compound	symmetry	system	experimental value	functional	remark	result
trigonal AgCuAl	P3m1	[0001] axis strained uniaxially by -2.4%	-	PBEsol	doubtful	total energy per atom referenced to zero strain 4.289 meV/atom
rocksalt InN	Fm-3m	uniaxially strained by +1.5% along [001], zero transverse strain	InN (F-43m): highest zone-centre phonon = 457 cm⁻¹ (film, Raman scattering)	GFN1-xTB (tight binding)	without LO-TO splitting	top zone-centre optical mode 261 cm^-1
monoclinic TiIr3O8	C2/m	at 10 GPa	-	PBE	-	mean density of states in a window of roughly ±0.4 eV centred on EF 0.395 states/eV per atom
trigonal W2ZrN3	P3m1	-	-	PBE	-	mean density of states in a window of roughly ±0.4 eV centred on EF 0.506 states/eV per atom
hexagonal MoTe2	-	under biaxial strain of +1.5% in the (0001) plane	unstrained MoTe2 (P63/mmc): band gap = 1.0 eV (single crystal, resistivity versus temperature)	HSE06@PBE	-	calculated bandgap 0.99 eV
Sn2Pt2S7Se	P3m1	-	-	PBE+D3(BJ)	-	mean atomic volume 20.4 Å³ per atom
monoclinic MgHg3Se4	Pm	-	-	PBEsol	-	formation energy from the elements -0.44 eV per atom
tetragonal HfZr2SnS8	I-4	at 4 GPa	-	PBEsol	-	a-axis lattice constant 6.086 Å; c-axis lattice parameter 12.66 Å; mass density 5.212 g/cm^3; mean nearest-neighbour distance 2.458 Å; minimum distance from Sn to its nearest neighbors 2.398 Å; largest Sn–ligand distance in the first coordination shell 2.398 Å
NZP-type CaTi4P6O24	-	[0001] axis strained uniaxially by +1.5%	-	PET-OMAD-S (machine-learned potential)	-	total energy per atom referenced to zero strain 0.923 meV/atom; longitudinal stress in uniaxial tension (+) or compression (−) 1.490 GPa
ThCr2Si2-type LaCo2P2	I4/mmm	-	ordered moment = 0.46 μB (single crystal, for Co, 2 K, spontaneous magnetisation per Co)	PBE	-	N(EF) 0.738 states/eV per atom; spin polarization P close to the Fermi level 44.56 %; largest local magnetic moment (spin contribution) 0.390 Bohr magnetons
Ag5CoSn2	Pmm2	-	-	LDA	-	mean density of states in a window of roughly ±0.2 eV centred on EF 0.547 states/eV per atom
GaAlAsSb	P3m1	+1.6% biaxial strain in the (0001) plane	-	PBE	-	relative change in the (0001) interplanar spacing -0.614 %
rhombohedral Ti2Ru4PtAl3	R3m	[0001] axis strained uniaxially by +1.5%	-	r²SCAN	-	mean strain normal to the load axis -0.408 %
alpha-GeTe	R3m	[11-20] axis strained uniaxially by +0.5%	unstrained GeTe (rhombohedral ferroelectric, R3m): highest zone-centre phonon = 127 cm⁻¹ (Raman scattering)	LDA	without LO-TO splitting	top zone-centre optical mode 134 cm^-1
monoclinic MgZnO2	C2/m	[010] axis strained uniaxially by +3%	-	PBEsol	-	lowest optical-branch frequency at the BZ center (negative for an imaginary mode) 116.4 cm^-1; mean clamped-ion dielectric constant 4.310; n∞ (orientational average) 2.076
cubic V8Mn15B6	Fm-3m	-	-	PBE	-	a-axis lattice constant 10.69 Å
TaPdSi4	F222	at 20 GPa	-	r²SCAN+rVV10	-	mean density of states in a window of roughly ±0.2 eV centred on EF 0.537 states/eV per atom
In3GaTe4	-	nanosheet, isotropic in-plane strain of -1.5%	-	PBE	doubtful	EA 4.00 eV
Ga2TeSe	-	nanosheet, isotropic in-plane strain of +1%	-	revPBE	-	calculated bandgap 1.19 eV
cubic Ti6IrAu	Pm-3	[001] axis strained uniaxially by +1.5%	-	PBE	-	mean density of states in a window of roughly ±0.2 eV centred on EF 1.234 states/eV per atom
cubic VNiSi	F-43m	under biaxial strain of +3% in the (111) plane	-	PBEsol	doubtful	total energy per atom referenced to zero strain 23.21 meV/atom
CuPt-ordered InAlP2	R3m	+0.75% uniaxial strain along [11-20]	Al0.5In0.5P (alloy, F-43m): smallest direct gap = 2.69 eV (film, 5 K)	HSE06@PBE	-	calculated minimum vertical band gap 2.121 eV
hexagonal InS	P6_3/mmc	-	-	MACE-MPA-0+D3(BJ) (machine-learned potential)	-	C44 16.58 GPa; isotropic Poisson ratio (VRH) 0.243
tetragonal La2PbGeO6	P4/mmm	-	-	PBEsol	-	calculated bandgap 0.00 eV
cubic CdS	F-43m	[001] axis strained uniaxially by -3%	unstrained CdS (F-43m): volume = 24.81 Å³/atom (diffraction)	r²SCAN	-	mean atomic volume 25.3 Å³ per atom
tetragonal LaSi2NbO8	I-4m2	under biaxial strain of +1.6% in the (100) plane	-	PBEsol	doubtful: the k-points may have missed a band edge, or a crossing of bands	electron effective mass 2.54 mₑ
hexagonal Li6CoSn2	P-62m	-	-	LDA	-	total magnetic moment per atom 0.11 μB/atom
tetragonal NaCuSe	P4/nmm	under biaxial strain of +2.4% in the (110) plane	unstrained NaCuSe (P4/nmm): volume = 19.11 Å³/atom (diffraction)	PBE+D3(BJ)+U	-	mean atomic volume 18.6 Å³ per atom
hexagonal LiCu3In2	P6_3/mmc	-	-	MACE-MPA-0 (machine-learned potential)	without LO-TO splitting	top zone-centre optical mode 264 cm^-1
hexagonal NaLi2Te3	P-62m	-	-	LDA	-	mean atomic volume 26.3 Å³ per atom
rhombohedral Nb4Se3	R-3m	-	-	PET-OMat-S (machine-learned potential)	-	mean atomic volume 18.9 Å³ per atom
Zn2SeTe	P-4m2	-	-	PET-MAD-S 1.6 (machine-learned potential)	-	mean atomic volume 25.5 Å³ per atom